Q: What does DFT (r2SCAN) give for a (111) slab of cubic Al12AuY4 (space group Im-3m) (outermost layer Au, subsurface 3 Al and, on the other side, outermost layer 3 Al, subsurface Y4Al6)?
A: The mean surface energy is 1.25 J/m² and the mean tensile surface stress averaged over directions is 1.7 N/m.

Q: What does DFT (r2SCAN) give for a (01-12) slab of rhombohedral Ca4O6Ru (space group R-3c) (outermost layer O, subsurface Ca, from the bulk band edges)?
A: The ionization potential is 4.3 eV.

Q: What does r²SCAN+U give for the (010) surface of TiVO4 (space group C2/m) (ending in TiVO4 over TiVO4)?
A: The filled surface states above valence top is 0.13 eV, the empty surface states below conduction bottom is 0.11 eV and the tensile surface stress averaged over directions is 2.4 N/m.

Q: What does r²SCAN with HSE06 band edges give for Eu substituting for Ba (Eu(Ba)) in trigonal BaNbO6Sb (space group P-31c)?
A: The transition level above valence band (+1/0) is 2.53 eV and the transition level below conduction band (+1/0) is 1.68 eV.

Q: What does r²SCAN+rVV10 give for a (001) slab of beta-MoTe2 (outermost layer Te, subsurface Te and Mo)?
A: The work function is 4.7 eV.
In experiments on MoTe2 (1T' (monoclinic), P21/m), the work function is 4.43 eV (film, 35.1 nm, (001) face, UPS).

Task: estimate the hybrid DFT (HSE06) result for a (100) slab of monoclinic C4H5LiO2 (space group C2/c) (outermost layer H, subsurface HC, from the bulk band edges).
Answer: electron affinity 1.2 eV

Task: estimate the DFT (r2SCAN) result for the (001) surface of Cd2GeSiP4 (space group I-4) (ending in half a plane of CdGe over 2 P, from the bulk band edges).
Answer: ionization potential 4.8 eV

Task: estimate the DD-RSH-CAM result for Ni substituting for Cu (Ni(Cu)) in monoclinic ordered CuGaSe1.5S0.5 (space group C2).
Answer: transition level above valence band (+1/0) 1.56 eV and transition level below conduction band (+1/0) 0.52 eV